Simulation summary

Calculations on ordered Sc₀.₈Al₀.₂N in C2/m, monoclinic with PET-MAD-S 1.6+D3(BJ) (machine-learned potential) (remark: without LO-TO splitting) yield a highest phonon wavenumber at q = 0 (without LO–TO splitting) of 678 cm^-1.
Calculations on BaSrO2 in R-3m (+1.5% shear strain between [0001] and [11-20]) with LDA yield an E_strain of 0.752 meV per atom and a tangential stress of 0.875 GPa.
With RPBE, we obtain for Ba2LaTaO6 in C2/m (-2% biaxial strain in the (001) plane) a calculated minimum direct energy gap of 3.855 eV.
With r²SCAN, we obtain for Na₂ZnPbO₄ in C222₁, orthorhombic a conduction-band effective mass of 0.34 m₀.
Calculations on blue gold (AuIn₂) with r²SCAN+D3(BJ) yield a N(E) within ~0.2 eV of EF of 0.327 states/eV per atom and a mean Fermi velocity ⟨vF⟩ of 12.04 10⁵ m/s.
With LDA, we obtain for Mn2SeTe in R3m (spins ferromagnetic) a magnetization M of 2.40 μ_B/atom.
With PBE+D3(BJ), we obtain for Sb₂Te₃ in R3̄m, rhombohedral (pressurized to 2 GPa) (remark: without LO-TO splitting) a highest phonon wavenumber at q = 0 (without LO–TO splitting) of 172 cm^-1. In the lab, Sb2Te3 (rhombohedral layered tetradymite type, R-3m) at ambient pressure shows a highest zone-centre phonon of 165.3 cm⁻¹ (single crystal, 300 K, Raman spectroscopy).
With PBE+U, we obtain for Gd₂Co₂NiSi₅ in C2/c, monoclinic a mean atomic volume of 15.2 Å^3/atom.